| Crystal | Space group | System | Theory | Remark | Result | experiment |
|---|---|---|---|---|---|---|
| MnNi₄ | Immm | - | r²SCAN | - | net magnetic moment 1.31 μB per atom | Ni0.8Mn0.2 (alloy): saturation moment per atom = 0.43 μB (96 K, at elevated temperature, not extrapolated to 0 K, magnetization) |
| Li5HF4 | R-3m | - | PET-MAD-S 1.6 (machine-learned potential) | - | lowest optical phonon at the zone centre (negative if imaginary) 110.9 cm⁻¹ | - |
| ScMo₅ | C2/m | biaxial ε_∥ = +0.75%, (001) plane | WC | - | volume 16.2 Å³ per atom | - |
| MgCu2SiS4 | I-42m | +0.75% biaxial strain in the (001) plane | PET-OMat-S (machine-learned potential) | - | volume 19.0 Å³ per atom | unstrained MgCu2SiS4 (Pmn21): volume = 18.83 Å³/atom (293 K, diffraction) |
| ordered BaAuAgSn₀.₅Ge₁.₅ | C2 | - | HISS+SOC | - | calculated band gap 0.00 eV | - |
| ordered LaGaTe₀.₅Se₁.₅ | Pm | - | r²SCAN | - | lattice constant a 6.002 Å; lattice constant b 4.281 Å; lattice constant c 8.120 Å; density 6.222 g/cm³; mean distance to the nearest neighbour 2.726 Å; β of the conventional cell 90.36 ° | - |
| ZrZnSb₂ | Amm2 | fixed ZrAlSb₂ cell | HSE | - | density of states within about 0.2 eV of the Fermi level 0.506 states/eV per atom | - |
| ZrCo₂In | Immm | - | r2SCAN+rVV10 | - | net magnetic moment 0.29 μB per atom | - |
| Ti₄PtLi | P4/mmm | biaxial ε_∥ = -1.6%, (110) plane | SCAN+rVV10 | - | density of states within about 0.2 eV of the Fermi level 0.539 states/eV per atom | - |
| In₄GaBSb₆ | C222 | - | GGA-PBEsol | - | formation energy 0.08 eV per atom | - |
| ordered Ti₂Mo₀.₅W₀.₅Al₃ | C2/m | - | r2SCAN+D3(BJ) | - | formation energy -0.37 eV per atom | - |
| La2NiZn | Amm2 | at 6 GPa | rVV10 | - | density of states within about 0.2 eV of the Fermi level 0.975 states/eV per atom; mean Fermi velocity 2.833 10⁵ m/s | - |
| NiIn₂ | Fm-3m | - | HISS | - | calculated band gap 0.00 eV | - |
| In4AlSb5 | I-4m2 | - | GGA-PBEsol | - | elastic constant C44 28.28 GPa; Poisson's ratio (Hill average) 0.288; Vickers hardness (empirical estimate) 3.293 GPa; longitudinal speed of sound in a polycrystal 3.676 km/s; transverse speed of sound in a polycrystal 2.004 km/s; elastic Debye temperature 206.5 K | - |
| ordered Rb₂PtSTe₀.₅Se₀.₅ | Cm | - | r²SCAN | - | elastic Debye temperature 173.4 K | - |
| ordered CuIn₀.₅Ga₀.₅Te₂ | I-42m | - | GGA-PBEsol | without LO-TO splitting | highest zone-center phonon frequency 213 cm⁻¹ | - |
| MoGe | P2₁3 | - | GGA-PBEsol | - | density of states within about 0.2 eV of the Fermi level 0.735 states/eV per atom | - |
| Nb3Cr | P4/mmm | - | GGA-PBEsol | - | bulk modulus 197 GPa | - |
| Li3VO4 | P-43m | - | LDA+U | - | calculated band gap 3.94 eV | Li3VO4 (Pmn21): optical gap = 3.87 eV (single crystal, UV-visible transmission edge) |
| Al₂PBi | I-42d | - | GGA-PBEsol | - | bulk modulus 62 GPa | - |
| Nb5Co | P4/mmm | - | HSE | - | calculated band gap 0.00 eV | - |
| ordered Sc₀.₅In₀.₅N | P4mm | - | SCAN | doubtful: it includes the strain energy of another functional's geometry | formation energy -1.03 eV per atom | - |
| IrRh₇ | Fm-3m | - | DFT-LDA | - | density of states within about 0.2 eV of the Fermi level 1.250 states/eV per atom | - |
| ordered Mg₀.₂₅Cd₀.₇₅S₀.₇₅Se₀.₂₅ | P3m1 | - | GGA-PBEsol | - | lowest optical phonon at the zone centre (negative if imaginary) 32.99 cm⁻¹ | - |
| alpha-PbO2-type MgF₂ | - | - | GGA-PBEsol | - | volume 10.7 Å³ per atom | MgF2 (P42/mnm): volume = 10.87 Å³/atom (diffraction) |
| w-BN | P6₃mc | +1.5% shear, axes [11-20] and [1-100] | HSE | - | mean distance to the nearest neighbour 1.548 Å; shortest distance from N to its first shell of neighbours 1.548 Å; longest distance from N to its first shell of neighbours 1.570 Å | - |
| SrThCl₆ | R-3 | - | HSE06+BSE | doubtful | binding energy of the lowest direct exciton 1.998 eV; energy of the lowest bright exciton 4.740 eV; refractive index at 589 nm with excitons 1.810 | - |
| ordered AgBSe₀.₅S₁.₅ | P1 | - | r²SCAN | - | hole mass (harmonic mean over directions) 0.739 m_e; highest zone-centre vibration of the computed cell 786.0 cm⁻¹; energy of mixing from AgBS2 and AgBSe2 in the C2/c structure 2.580 meV/atom | - |
| ordered MgCuAs₀.₅P₀.₅ | Imma | - | rVV10 | - | density of states within about 0.4 eV of the Fermi level 0.073 states/eV per atom | - |
| ScInWO₆ | P-31c | - | HSE | - | formation energy -2.42 eV per atom | - |
| AgCu2I4 | P-42m | -2.4% biaxial strain in the (001) plane | r²SCAN | without LO-TO splitting | highest zone-center phonon frequency 162 cm⁻¹ | - |
| chalcopyrite AgInSe2 | I-42d | -4.5% uniaxial strain along [110] | GGA-PBEsol | - | lowest optical phonon at the zone centre (negative if imaginary) 24.12 cm⁻¹ | - |